Computed values

| crystal | space group | system | theory | remark | result | lab value |
|---|---|---|---|---|---|---|
| wurtzite ZnO with Be on 8.33% of the cation sites | - | (0001) film at -1% biaxial strain, one quasi-random Zn44Be4O48 cell | HSE06 on r2SCAN+rVV10 geometries | this method missed its lab check | calculated band gap Eg (counting any defect levels) 2.80 eV | - |
| first intermediate in the aqueous oxidation of the Ge-Si bond of Ge(OH)3-SiH3 (a cluster model of SiGe) by peracetic acid | - | 3 further explicit waters, etchant at 1 mol/L, multistep oxidation; at this point: with the bond whole | ωB97M-V/SMD//B3LYP-D4 | - | WBI of the Ge–Si bond to the leaving group 0.84; IAO-derived charge of the germanium center 1.25 e; charge of the departing Si atom in the intrinsic atomic orbital basis 0.58 e | - |
| loss of O⁻ from FeOF2 on gas-phase electron attachment to leave neutral FeF2 | - | - | CCSD(T)//ωB97X-D3(BJ) | not checked against measurements; some of this molecule's thresholds have a large triples correction | thermochemical threshold at 0 K 0.99 eV | - |
| Ru(CH2CHCHCH2)(PhEt) adsorbed on Ru(0001) precovered with 10.1 H per nm² | - | 1.59 nm² cell, PhEt: ethylbenzene | RPBE//rev-vdW-DF2 | the same calculation in rev-vdW-DF2 missed its lab check on clean surfaces; the search may have missed a lower arrangement of the layer | adsorption energy ΔE_ads (exothermic negative) 0.02 eV; coverage-induced change in adsorption energy from the clean surface (positive if weaker) 0.42 eV | - |
| isolated neutral Ge–W atom pair | - | lowest electronic state found, relative to the separate atoms | scalar-relativistic Hartree-Fock | not checked against measurements | pair potential V(r) at r = 0.8 Å 473.4 eV; pair potential V(r) at r = 0.9 Å 290.2 eV | - |
| amorphous In-Ga-Zn-O (In:Ga:Zn = 1:4:1) | - | Ga atom (neighbours O at 1.80, 1.84 and 1.87 Å; nearest metal Ga at 2.94 Å; 1.86 Å from the defect) with the most spin in its sphere at an O vacancy (charge +1; the missing O was bonded to 1 In and 2 Ga; nearest metals Ga at 1.8 Å, Ga at 1.9 Å, In at 2.2 Å, Ga at 3.0 Å and Ga at 3.2 Å) | LAK on r2SCAN geometries | a learned potential made the glass; this form is never the stable one in HSE06 | s-channel spin population in the atom's projector augmented-wave sphere 0.060 electrons; p-electron spin moment of the atom within its PAW sphere 0.087 electrons; net spin of d character in the atom's projector augmented-wave sphere 0.014 electrons | - |
| gas-phase dissociative ionization e⁻ + MoCp(CO) → Mo(CO) + Cp⁺ + 2 e⁻ | - | - | PBE0-D3(BJ)//ωB97X-D3(BJ) | not checked against measurements; a ground state's spin is unsure | thermochemical threshold at 0 K 12.22 eV | - |
| 4H-SiC | P63mc, #186 | substitutional K impurity at the C site, on the 2b site with 4 Si neighbours at a mean 1.88 Å | G0W0 from r2SCAN + r2SCAN relaxation energies | a lower state may be missing; an unsure finite-size correction; the host's gap may be too narrow; not converged with the cell's size; not checked against measurements | trap level Et − Ev (+4/+5) 0.48 eV | - |
| indium-doped wurtzite Ga0.75Sc0.25N (12.5% of cation sites) | - | stress-free, one quasi-random Ga30Sc12In6N48 cell | r2SCAN+rVV10 | - | average Born effective charge of N perpendicular to the c axis -2.79 e; mean c-axis Born effective charge of N -2.94 e | - |
| amorphous In-Ga-Zn-O (In:Ga:Zn = 5:1:6) | - | In atom (bonded to 5 O; 3.32 Å from the defect) at an O vacancy (charge +2; the missing O was bonded to 3 In; nearest metals In at 2.3 Å, In at 2.5 Å, In at 3.0 Å, In at 3.2 Å and In at 3.3 Å) | HSE06 on r2SCAN geometries | such values missed their lab check, which had only other elements; a learned potential made the glass; includes a lasting rearrangement of the glass | ¹¹⁵In quadrupolar coupling constant C_Q 138 MHz | - |
| hydroxylated alpha-phase Al2O3 (0001) with 15.3 × 10¹⁴ bridging OH groups per cm² | - | F atom (bonded to C; accepting an H bond from O; one of 2 alike) of intact adsorbed CF2, coverage 0.73 per nm² | r2SCAN ΔSCF on r2SCAN+rVV10 geometries | not checked against measurements | F 1s core-level shift (CLS) from the line of F bound to C in gas-phase CF2 -4.87 eV; F 1s initial-state shift vs. C-bound F in CF2(g) -3.11 eV; final-state component ΔE_final of the F 1s shift from F bonded to C in CF2 gas -1.76 eV | - |
| decomposition CH3NCCH2* → CH2CNCH2* + H* over Si-terminated IrSi(011), indexed with b < a < c | - | - | RPBE//rev-vdW-DF2 | - | transition-state energy relative to the adsorbed reactant 1.69 eV; ETS − E(gas-phase reactant) 0.06 eV | - |
| amorphous HfO2 with 6.7 OH per nm² | - | Cl atom (in Cl3Hf; bonded to Hf, and to Hf of the surface) of the adsorbed product of the step O-H* + HfCl4 → O-HfCl3* + HCl, coverage 0.84 per nm² | PBEsol ΔSCF on r2SCAN+rVV10 geometries | its lab check passed, but had no case like this; one small patch, and a learned potential made the glass; the product may have lower forms | Cl 2p3/2 core-electron binding energy (CEBE) from the adsorbate-free substrate's vacuum level on a scale anchored to one measured line 203.26 eV | - |
| reaction 2 Ni(CH2CHCH2)2(g) + 4 SiHCl3(g) → Ni2Si(s) + 3 SiCl4(g) + 4 CH3CHCH2(g) | - | - | CCSD(T) with measured sublimation enthalpies and rev-vdW-DF2's formation energy of the solid | - | reaction enthalpy at 298 K -4.55 eV | - |
| amorphous oxide of In and Zn in the atomic ratio 2:1 | - | H atom (of a hydroxyl; nearest O at 1.011 and 1.54 Å; its O has Zn at 2.00 Å (which has 4 O), In at 2.18 Å (6 O), In at 2.26 Å (6 O)) at interstitial H (charge +1; as a hydroxyl; nearest metals Zn at 2.3 Å, In at 2.6 Å, In at 2.7 Å, In at 2.8 Å and In at 2.8 Å) | DFT (r2SCAN) | such values missed their lab check, which had only other elements; a learned potential made the glass | ²H quadrupole coupling C_Q (eQV_zz/h) 0.166 MHz; electric-field-gradient (EFG) asymmetry η 0.09 | - |
| the gas-phase ion-pair formation e⁻ + ZrCl2(NH2) → ZrCl2⁺ + NH2⁻ + e⁻ | - | - | ωB97M-V//ωB97X-D3(BJ) | not checked against measurements | thermochemical threshold at 0 K 11.09 eV | - |
| (2 4 -3)/(-1 -5 3) asymmetric boundary (θ = 61°) in the C54 phase of TiSi2 | - | with a the shortest axis and c the longest | LAK + Landauer transport | the same calculation in r2SCAN missed its lab check on pure metals' clean boundaries | areal resistance 2.09 fΩ m²; mean electron reflection probability for incidence from the (2 4 -3) grain 57.2 %; mean electron reflection probability for incidence from the (-1 -5 3) grain 56.5 %; ballistic Landauer conductance per unit area 0.2716 ×10¹⁵ S/m² | - |
| HfZrO4 | P-1 | Er on Hf's site, an ordered alloy | r2SCAN with HSE06 band edges | this method missed its lab check | maximum stable charge state, q_max 1 e; q_min (lowest stable charge state) -1 e | - |
| amorphous In-Ga-Zn-O (In:Ga:Zn = 4:2:3) | - | O atom (bonded to 1 In, 1 Ga and 1 Zn; 2.75 Å from the defect) at interstitial H (charge -1; as H on metal; nearest metals Zn at 1.6 Å, Zn at 2.0 Å, Ga at 2.5 Å, In at 3.2 Å and In at 3.2 Å) | DFT (r2SCAN) | not checked against measurements; a learned potential made the glass; usually not the lowest form at this charge; without the cell's charged background, about 0.2 eV higher per unit of positive charge; with the core hole its sign may differ | initial-state O 1s core-level binding energy shift relative to the O average in the defect-free film -0.28 eV; initial-state oxygen 1s core-electron binding energy minus that of the same atom without the defect -0.25 eV | - |
| gaseous Zr(MeCp)⁻ | - | triplet, anion of: (methylcyclopentadienyl)zirconium | ωB97X-D3(BJ) | - | Hirshfeld charge q(Zr) -0.47 e; methylcyclopentadienyl ligand charge (Hirshfeld) -0.53 e; Hirshfeld spin population on the Zr atom 1.50; Hirshfeld-partitioned spin population of the methylcyclopentadienide ligand 0.50 | - |
| Nb3Be2 | P4/mbm | - | RPBE | not checked against measurements | total Fermi surface area, summed over both spins 32.0 Å⁻²; mean Fermi velocity vF 3.57 ×10⁵ m/s; N(EF) 0.907 states/(eV atom) | - |
| CH3NH2_ads → CH3NH_ads + H_ads on aluminum-terminated Al3Ti(110) | - | - | harmonic transition-state theory on RPBE//rev-vdW-DF2 | - | base-10 logarithm of the forward reaction rate constant in s⁻¹ at 200 °C 1.3; base-10 logarithm of the forward reaction rate constant in s⁻¹ at 300 °C 3.4; base-10 logarithm of the forward reaction rate constant in s⁻¹ at 400 °C 4.9; lg(k_rev/s⁻¹) at 300 °C, site-normalised, unit coverages 2.2; log10 of the probability of reaction per surface impingement from the gas at 300 °C -8.7 | - |
| gas-phase dissociative ionization e⁻ + TeH(iPr) → TeH⁺ + iPr + 2 e⁻ | - | - | ωB97M-V//ωB97X-D3(BJ) | not checked against measurements | thermochemical threshold at 0 K 11.07 eV | - |
| bare W(110) surface | - | Mo(CO)6 adsorbed on a full inhibitor layer of acetylacetone (enol) (bound by Hacac → C5H7O2* + ½ H2; 2.7 per nm²), 1.48 nm² cell | transition-state theory on r2SCAN+rVV10 | not checked against measurements; with estimated vibrations | decadic logarithm of the molecular desorption rate constant in s⁻¹ at 150 °C 12.6 | - |
| LaPd2Si2 | I4/mmm, #139 | - | RPBE | - | cell parameter a 4.335 angstrom; lattice parameter c 10.0512 angstrom | a = 4.284, c = 9.862 Å (ThCr2Si2-type tetragonal, powder X-ray diffraction) |
| gaseous nBuSH | - | name: 1-butanethiol | ωB97M-V without VV10//ωB97X-D3(BJ) | - | μ 1.51 D | - |
| fluorine substituting for oxygen in amorphous InGaZnO4 | - | at an O site originally bonded to Ga at 1.89 Å, Zn at 2.07 Å, In at 2.13 Å, Zn at 2.15 Å | HSE06 (relaxed in HSE06) | a learned potential made the glass; not checked against measurements; one site in one model; includes a lasting rearrangement of the glass | trap depth Ec − Et (-1/+1) -0.56 eV | - |
| a Ge dangling bond (backed by two Ge and one Si) near the interface of SiO2 on relaxed Si0.25Ge0.75(001) | - | 0.5 Å into the Si0.25Ge0.75 from interface 2 | hybrid DFT (HSE06) | one site in one model; one charge is only metastable; this method failed its lab check on Si and SiC | E(+1/0) − EV, with EV of Si0.25Ge0.75 -0.54 eV; distance below the Si0.25Ge0.75 CBM of the Fermi level at which charge states +1 and 0 have equal formation energy 1.37 eV; Et − Ev (+1/0), a-SiO2 3.84 eV; trap depth below the conduction band of amorphous SiO2, +1/0 transition 3.63 eV | - |
| the aqueous cleavage of the Si-Si bond of Si(OH)3-SiH3 (a cluster model of silicon) by two HF | - | 3 further explicit waters, etchant at 1 mol/L, its parts already together, associative path | LC-ωPBE-D3(BJ)/SMD//B3LYP-D4 | this method missed its lab check | G_rel of the reactant complex (RC) at 25 °C, with the infinitely separated reactants set to zero 25.1 kJ/mol; first transition-state free energy referenced to the reactants at infinite separation (silicon–fluorine bond formation, 25 °C) 63.8 kJ/mol; Gibbs energy of the addition intermediate at 25 °C measured from the isolated reactants 36.4 kJ/mol; ΔG‡ measured from the separated reactants at 25 °C (TS2: Si–Si scission and H transfer) 100.0 kJ/mol; ΔG of the product complex vs. separated reactants (25 °C) -95.3 kJ/mol | - |
| In2O3 in the amorphous phase | - | O atom (bonded to 3 In at 2.06 to 2.17 Å), defect-free, quenched sample 3 | r2SCAN with semicore states | such values missed their lab check; a learned potential made the glass | C_Q(¹⁷O) 2.56 MHz | - |
| isolated neutral Sc–Lu atom pair | - | lowest electronic state found, head-on collision, by centre-of-mass energy | scalar-relativistic Hartree-Fock | not checked against measurements | distance of closest approach at 1 eV 2.361 angstrom; distance of closest approach at 3 eV 2.106 angstrom; distance of closest approach at 10 eV 1.712 angstrom; distance of closest approach at 30 eV 1.398 angstrom; distance of closest approach at 100 eV 1.082 angstrom; distance of closest approach at 300 eV 0.838 angstrom | - |
| amorphous oxide of Ga and Zn in the atomic ratio 1:5 | - | O atom (neighbours Zn at 1.96 Å (which has 4 O), Zn at 2.01 Å (4 O), Zn at 2.06 Å (4 O), Zn at 2.08 Å (4 O); 2.47 Å from the defect) with the most spin in its sphere at interstitial H (charge 0; as H on metal; nearest metals Zn at 1.7 Å, Zn at 1.8 Å, Zn at 3.0 Å, Zn at 3.2 Å and Zn at 3.3 Å) | LAK on r2SCAN geometries | a learned potential made the glass; this form is never the stable one in HSE06 | ¹⁷O isotropic hyperfine coupling constant -41.0 MHz; principal ¹⁷O hyperfine coupling constant of smallest magnitude -12.0 MHz; principal value of A(¹⁷O) with the second-largest magnitude -13.0 MHz; largest-magnitude ¹⁷O A-tensor principal component -100 MHz | - |